{"compound": "Sr2CaSnTe3Se", "space_group": "Pm", "method": "HSE06 hybrid DFT", "calculated band gap [eV]": 2.34}
{"compound": "Ga4NP2As", "space_group": "R3m", "system": "at 6 GPa", "method": "TM", "remark": "doubtful: the cell isn't fully relaxed", "calculated band gap [eV]": 0.00}
{"compound": "Mg2CdZnSe4", "space_group": "P-4m2", "system": "+2% biaxial strain in the (110) plane, other dimensions held", "method": "HSE06 hybrid DFT", "calculated band gap [eV]": 2.48}
{"compound": "Cd8S6SeTe", "space_group": "R3m", "system": "-2% uniaxial strain along [0001]", "method": "r²SCAN50", "calculated band gap [eV]": 2.92}
{"compound": "Ru3ZnAl4", "space_group": "Pmmm", "method": "HSEsol", "calculated band gap [eV]": 0.00}
{"compound": "MnNi2Pt9", "space_group": "P-3m1", "method": "PBEsol+DMFT", "calculated band gap [eV]": 0.00}
{"compound": "Ba4Hf3O10", "space_group": "I4/mmm", "system": "+0.75% shear strain between [100] and [001]", "method": "DD-r²SCANH+SOC", "calculated band gap [eV]": 6.19}
{"compound": "ZnWO4", "space_group": "P2/c", "system": "+1% uniaxial strain along [010]", "method": "HSE06 hybrid DFT", "calculated band gap [eV]": 4.51}
{"compound": "LaClBrI", "space_group": "R3m", "method": "DD-PBE0", "calculated band gap [eV]": 4.47}
{"compound": "HfPt4Se9Te", "space_group": "P3m1", "system": "+2.4% biaxial strain in the (0001) plane", "method": "r²SCAN+rVV10+SOC", "calculated band gap [eV]": 0.00}
{"compound": "SnPtS4", "space_group": "P-3m1", "method": "r²SCAN+D3(BJ)", "calculated band gap [eV]": 1.09}
{"compound": "Cs2MnI5Br", "space_group": "I4mm", "method": "HSE03", "calculated band gap [eV]": 0.00}
{"compound": "Li2ScTlS2Se2", "space_group": "P1", "system": "-0.75% uniaxial strain along [010]", "method": "evGW0@r²SCAN", "calculated band gap [eV]": 3.31}
{"compound": "Cu2MgSnS4", "space_group": "I-4", "method": "HSEsol", "calculated band gap [eV]": 1.44, "measured": "Cu2MgSnS4 (I-4): band gap = 1.55 eV (film, optical absorption)"}
{"compound": "AuZn4", "space_group": "Immm", "system": "on the lattice of AuAg4", "method": "AM05", "calculated band gap [eV]": 0.00}
{"compound": "Cd2Hg2ZnSe5", "space_group": "R3m", "system": "+2.4% biaxial strain in the (10-10) plane, other dimensions held", "method": "r²SCAN0", "remark": "doubtful: the step to a band edge, which was taken from another method's bands, may not hold here", "calculated band gap [eV]": 1.27}
{"compound": "hcp Al", "space_group": "P63/mmc", "method": "HSEsol", "calculated band gap [eV]": 0.00, "measured": "Al (phase not stated): band gap = 0 eV (a metal, no gap)"}
{"compound": "Ba3Sc4O9", "space_group": "R-3", "method": "M06-SX", "calculated band gap [eV]": 5.52}
{"compound": "Ga2S2Se", "space_group": "Imm2", "method": "PBEsol+D3(BJ)", "calculated band gap [eV]": 0.50}
{"compound": "Ga2Al3O8", "space_group": "C2/m", "system": "-2% biaxial strain in the (010) plane", "method": "r2SCAN meta-GGA", "calculated band gap [eV]": 0.00}
{"compound": "Ca2IrCdC", "space_group": "P4/mmm", "system": "on the lattice of Ca2IrAgC", "method": "r2SCAN meta-GGA", "calculated band gap [eV]": 0.00}
{"compound": "HgSbP", "space_group": "Cm", "system": "+1.6% uniaxial strain along [010]", "method": "HSE12s", "calculated band gap [eV]": 0.00}
{"compound": "Li2RbPSe2S2", "space_group": "Fmm2", "method": "HSE06 hybrid DFT", "calculated band gap [eV]": 2.95}
{"compound": "cubic BaPbO3", "space_group": "Pm-3m", "method": "TM", "calculated band gap [eV]": 0.00}
{"compound": "NaRhS2", "space_group": "P-3m1", "method": "r2SCAN meta-GGA", "calculated band gap [eV]": 1.22}
{"compound": "SrScAu2Ga2", "space_group": "P-3m1", "method": "GGA-PBEsol", "calculated band gap [eV]": 0.00}
{"compound": "Lu2SSe2", "space_group": "Immm", "method": "HSE06 hybrid DFT", "calculated band gap [eV]": 1.80}
{"compound": "Li7TaO6", "space_group": "R3", "system": "+2.4% biaxial strain in the (0001) plane", "method": "r2SCAN meta-GGA", "calculated band gap [eV]": 4.94}
{"compound": "P", "space_group": "Amm2", "method": "HSE06+D3(BJ)", "calculated band gap [eV]": 1.55, "measured": "P (black phosphorus (orthorhombic), Cmce): band gap = 0.33 eV (4.4 K, scanning tunneling spectroscopy)"}
{"compound": "TiLi2", "space_group": "P6/mmm", "method": "GGA-PBEsol", "calculated band gap [eV]": 0.00}
{"compound": "W3MoRu2", "space_group": "Cmmm", "method": "r2SCAN meta-GGA", "calculated band gap [eV]": 0.00}
{"compound": "anticotunnite Li2S", "system": "-1.5% biaxial strain in the (100) plane", "method": "r²SCAN+D3(BJ)", "calculated band gap [eV]": 4.44}